Computed values

| Crystal | Symmetry | System | measured | Functional | Result |
|---|---|---|---|---|---|
| BaPt₃ | #12 | Ca dopant on a Ba site (20-fold site), 1/9 substitution | - | r2SCAN | density of states within about 0.4 eV of the Fermi level 0.543 states/eV per atom |
| Sn₆SiGe₃ | #44 | - | - | HSE06 | density of states within about 0.4 eV of the Fermi level 0.057 states/eV per atom; energy of mixing from Sn3Si2 and Sn3Ge2 in the Imma structure 2.903 meV/atom |
| Y₅SbBi₄ | #71 | neutral H interstitial defect, simulation box of 30 atoms | - | HSE12 | density of states within about 0.4 eV of the Fermi level 0.142 states/eV per atom |
| Sr2IrPt3Al4 | P-4m2 | neutral Sr vacancy, 30-atom cell | - | r2SCAN | density of states within about 0.4 eV of the Fermi level 0.377 states/eV per atom |
| YTaCo₄B₄ | #123 | neutral vacancy on the Ta sublattice, simulation box of 40 atoms | - | r2SCAN | density of states within about 0.4 eV of the Fermi level 0.457 states/eV per atom |
| BaZn3Al4 | P4/mmm | Sn substituting for Al, 1 in 16 | - | PBEsol | density of states within about 0.4 eV of the Fermi level 0.334 states/eV per atom |
| Mg₂PdAu₆ | #12 | Sn dopant on a Mg site, 1/8 substitution | - | r2SCAN | density of states within about 0.4 eV of the Fermi level 0.279 states/eV per atom |
| ThCr2Si2-type LaCo₂P₂ | - | - | ordered moment 0.4 μB (tetragonal, for Co) | PBEsol | density of states within about 0.4 eV of the Fermi level 0.779 states/eV per atom; largest spin moment on one atom 0.392 μB |